Simulation summary

[PBE] ZrTiGeSi3 in C2, -1% isotropic strain within the (001) plane: atomic volume = 16 Å³ per atom
[PBE] magnesite (MgCO3): enthalpy of formation = -2.1 eV per atom; vs measured: formation enthalpy -1096 kJ/mol (trigonal)
[PET-OMat-S (machine-learned potential)] ReAg in Cmmm: frequency of the lowest Γ-point optical mode (negative values denote imaginary frequencies) = -57.25 cm⁻¹
[HSE06] PbSnO3 in P4mm, with the lattice vectors of PbTiO3: calculated direct gap E_g,dir = 4.007 eV; vs measured: unstrained PbSnO3 (Fd-3m): band gap 2.8 eV (powder, UV-vis diffuse reflectance)
[PBEsol] InPbSi in P63/mmc, at 0.5 GPa: electronic DOS in a window of about ±0.2 eV centered on the Fermi energy = 0.427 states/eV per atom
[PBEsol] Cd5ZnS2Se4 in P3m1: effective mass of electrons = 0.07 m_0
[PBEsol] Ga2Al2SbAs3 in R3m, +3% isotropic strain within the (11-20) plane: ε_⊥ (normal to the (11-20) plane) = -1.593 %
[PET-OMat-S (machine-learned potential)] VTaO4 in I41md, +2% biaxial strain in the (001) plane: elastic strain energy = 10.14 meV/atom, average in-plane stress (σ_xx + σ_yy)/2 (tensile > 0) = 6.907 GPa
[SevenNet-0 (machine-learned potential)] FeCo4Ni in P3m1: atomic volume = 11 Å³ per atom
[r²SCAN+D3(BJ)] CdPTe3 in C2/m, -4.5% biaxial strain in the (001) plane: calculated direct gap E_g,dir = 0.500 eV
[PBE] LaNiHgSi in Cmmm, +2% biaxial strain in the (001) plane, other dimensions held: electronic DOS in a window of about ±0.2 eV centered on the Fermi energy = 0.705 states/eV per atom, elastic strain energy = 10.39 meV/atom, average in-plane stress (σ_xx + σ_yy)/2 (tensile > 0) = 3.756 GPa
[rSCAN] WTiO4 in I-4m2, P = 5 GPa: electronic DOS in a window of about ±0.2 eV centered on the Fermi energy = 0.268 states/eV per atom
[HSE03] In2AlGaAs3Sb in Pmm2: calculated energy band gap = 0.8 eV
[PBE] InTe, 2D form: enthalpy of formation = -0.3 eV per atom
[WC] HfZr2GeO8 in Cm (remark: doubtful): effective mass of electrons = 1.07 m_0
[PBEsol] As3Ga2AlN6 in Cm: calculated density = 4.925 g/cm3, average distance from each atom to its closest neighbor = 1.884 angstrom, unit cell dimension a = 12.45 angstrom, unit-cell parameter b = 3.106 angstrom, c-axis length = 8.302 angstrom, β (conventional cell) = 93.36 degrees